Simulation summary

- rock salt CaS, P = 4 GPa: PBEsol a-axis length 5.525 Å, crystal density 2.841 g/cm³, average nearest-neighbor distance 2.762 Å, smallest first-neighbour distance of calcium 2.762 Å, maximum distance from Ca to its first-shell neighbors 2.762 Å, volume strain εV -5.584 % [experiment: CaS (Fm-3m) at ambient pressure: a = 5.695 Å (powder, 298 K); CaS (cubic, Fm-3m) at ambient pressure: density 2.59 g/cm³ (298 K)]
- ZB InP, uniaxially strained by -1.5% along [001]: GFN1-xTB (tight binding) average volume per atom 26.6 Å³/atom [experiment: unstrained InP (F-43m): volume 25.27 Å³/atom (diffraction)]
- ThCr2Si2-type BaPd₂As₂ (I4/mmm): PBE average DOS within approximately ±0.2 eV of the Fermi level 0.432 states/eV per atom
- stishovite (SiO₂) (P4₂/mnm): PBEsol bulk modulus B 294 GPa [experiment: bulk modulus 298 GPa (stishovite, isothermal, Birch-Murnaghan fit with K' = 0.7, static compression X-ray diffraction)]
- trigonal PdTe₂ (P3̄m1): PBEsol ρλ perpendicular to the c-axis 12.52 10⁻¹⁶ Ω m², bulk resistivity × MFP, c direction 13.54 10⁻¹⁶ Ω m²
- rhombohedral MgGeN₂ (R3̄m): PBE ΔHf -0.33 eV per atom
- KBr (Pm-3m): GW (G0W0 from PBE) computed band gap 6.39 eV [experiment: KBr (phase not stated): band gap 7.4 eV (from Wannier series limit, n=1 and 2 lines, optical exciton series)]
- wurtzite GaN (P6₃mc), under biaxial strain of -1.6% in the (112̄0) plane: PBEsol average volume per atom 11.1 Å³/atom [experiment: unstrained GaN (P63mc): volume 11.52 Å³/atom (diffraction)]
- cubic YAg (Pm3̄m): r2SCAN+rVV10 average DOS within approximately ±0.2 eV of the Fermi level 0.589 states/eV per atom, avg. Fermi velocity vF 6.061 10⁵ m/s
- cubic LiIrGa₂ (Fm3̄m): PET-OMAD-S (machine-learned potential) (remark: without LO-TO splitting) top zone-centre optical mode 369 1/cm
- γ-TiAl (P4/mmm), -1.6% uniaxial strain along [110]: PBEsol ρ(300 K) 19.9 uOhm cm [experiment: unstrained TiAl (phase not stated): resistivity 48.5 μΩ cm (fused sample)]
- PtCu3 (Pm-3m): EAM (force field) average volume per atom 11.8 Å³/atom